MACE-MPA-0 (machine-learned potential) gives Ba3TaTi2O9 (P4/mmm) (+3% uniaxial strain along [110]) an energy relative to the unstrained cell of 8.845 meV/atom and a uniaxial stress, positive in tension of 6.885 GPa.
DFT-PBE predicts that Mn3RhN (Pm-3m) (remark: doubtful: a missing or small moment may come from starting with too little spin, or none) has a bulk modulus of 293 GPa.
DFT-PBE predicts that HfZr2Ti3N6 (P3m1) (+0.5% biaxial strain in the (11-20) plane) has a volume of 10.9 Å³/atom.
DFT-PBE gives ZrMn6Ga2Sn4 (P6/mmm) a lattice constant a of 5.347 Å and a lattice constant c of 8.759 Å.
DFT-PBE gives CaYScO4 (I4mm) a density of 4.142 g/cm³, a mean distance to the nearest neighbour of 2.074 Å, a lattice constant a of 3.985 Å, a lattice constant c of 12.01 Å and a mean distance from the Sc site to its 6 nearest neighbours of 2.052 Å.
rigid-ion Morse (force field) predicts that Mg2ZrSnO6 (Fm-3m) has a volume of 13.3 Å³/atom.
DFT-PBEsol predicts that TaNbCN (P3m1) (+1% biaxial strain in the (0001) plane) has a density of states within about 0.2 eV of the Fermi level of 0.429 states/eV per atom and a mean Fermi velocity of 4.554 10⁵ m/s.
DFT-PBE predicts that BiGaTa2Se8 (P2) (on the lattice of BiInTa2Se8) has a calculated band gap of 0.00 eV.
DFT-PBEsol predicts that Cd2OS (P3m1) (+3.6% biaxial strain in the (0001) plane) has a volume of 20.7 Å³/atom.
PET-OMAD-S+D3(BJ) (machine-learned potential) predicts that tellurium(II) bromide (P42/mnm) (at 4 GPa) has a volume of 29.0 Å³/atom.
rev-vdW-DF2 gives Pb4Sb2S5Te2 (R-3m) (-2.4% uniaxial strain along [1-100]) a volume of 27.5 Å³/atom.
Experiment gives BiSbTe3 (alloy, R-3m) a highest zone-centre phonon of 155.5 cm⁻¹ (Raman). PBE+D3(BJ) predicts that BiSbTe3 (R3m) (remark: without LO-TO splitting) has a highest zone-center phonon frequency of 159 cm-1.
rev-vdW-DF2 gives HfZr2VSe8 (P3m1) (on the lattice of HfZr2VS8) a mean distance to the nearest neighbour of 2.606 Å and a mean distance from the Se site to its 3 nearest neighbours of 2.606 Å.
MACE-MPA-0 (machine-learned potential) gives ordered TiSi0.5Ge0.5 (Pmmm) a lowest optical phonon at the zone centre (negative if imaginary) of 59.12 cm⁻¹.
DFT-PBEsol predicts that an atomically thin sheet of indium(II) sulfide (+3.2% uniaxial strain in its plane, at right angles to a shortest lattice vector, other dimensions held) has a mean distance to the nearest neighbour of 2.528 Å, a height between the outermost atoms of 5.088 Å, a shortest distance from S to its first shell of neighbours of 2.528 Å and a longest distance from S to its first shell of neighbours of 2.542 Å.
DFT-PBE predicts that trimolybdenum phosphide (I-42m) (-0.8% uniaxial strain along [100]) has a density of states within about 0.4 eV of the Fermi level of 0.677 states/eV per atom.
PBE+U gives EuFe4Sn2 (Pnnm) a formation energy of 0.02 eV/atom.
DFT-PBE predicts that SbNbH8 (C2/m) (remark: doubtful: it includes the strain energy of another functional's geometry) has a formation energy of 0.51 eV/atom.
PET-OMat-S (machine-learned potential) predicts that LiNiP (P4/nmm) has a formation energy of -0.63 eV/atom.
DFT-PBEsol predicts that AgAuS (Fddd) has a volume of 20.1 Å³/atom.
DFT-PBEsol gives O3-NaScO2 (+1.5% biaxial strain in the (0001) plane) a static dielectric constant of 17.6.
RPBE predicts that MoFeIn (I4mm) (on the lattice of MoFeAl) has a density of states within about 0.2 eV of the Fermi level of 0.834 states/eV per atom, a mean Fermi velocity of 2.906 10⁵ m/s, a spin polarisation near the Fermi level of 22.42 % and a largest spin moment on one atom of 1.026 μB.
DFT-PBE gives MgZnO2 (C2/m) a lattice constant a of 10.07 Å, a lattice constant b of 3.038 Å, a lattice constant c of 5.249 Å, a density of 5.109 g/cm³ and a mean distance to the nearest neighbour of 2.133 Å.
DFT (LDA) gives Ta2NbVO10 (Pm) a lattice constant a of 6.073 Å, a lattice constant b of 3.721 Å, a lattice constant c of 7.108 Å, a density of 6.893 g/cm³, a mean distance to the nearest neighbour of 1.869 Å and a β of the conventional cell of 93.06 °.
PBE+D3(BJ) predicts that a sheet of BiSb3Te6 has an ionization energy of 5.10 eV.
DFT (LDA) predicts that Cu2ScAlO4 (P-3m1) (remark: doubtful) has a hole mass (harmonic mean over directions) of 1.058 m_e.
DFT-PBEsol predicts that BaCu2Se2 (I4/mmm) (remark: doubtful: it includes the strain energy of another functional's geometry) has a formation energy of -0.87 eV/atom.
PET-OMat-S (machine-learned potential) predicts that CuBiTe2 (P3m1) has an elastic constant C11 of 40.91 GPa, an elastic constant C12 of 24.33 GPa, an elastic constant C13 of 31.76 GPa, an elastic constant C33 of 67.02 GPa and an elastic constant C44 of -13.08 GPa.
DFT-PBEsol predicts that ordered Sc0.75Al0.25N (C2/m) (-2.4% biaxial strain in the (001) plane) has a longest distance from Sc to its first shell of neighbours of 2.256 Å and a strain normal to the (001) plane of 1.526 %.
MACE-MPA-0 (machine-learned potential) predicts that ordered Hf0.5Ti0.5O2 (Pnc2) (-2.4% biaxial strain in the (001) plane) has an energy relative to the unstrained cell of 13.62 meV/atom and a mean in-plane stress, positive in tension of -7.848 GPa.
DFT-PBE gives BiF3 (Pnma) (-4.5% biaxial strain in the (001) plane) (remark: doubtful) a hole mass (harmonic mean over directions) of 1.892 m_e.
PET-OMAD-S (machine-learned potential) gives ordered Sc0.5Ga0.5N (R-3m) a bulk modulus of 219 GPa.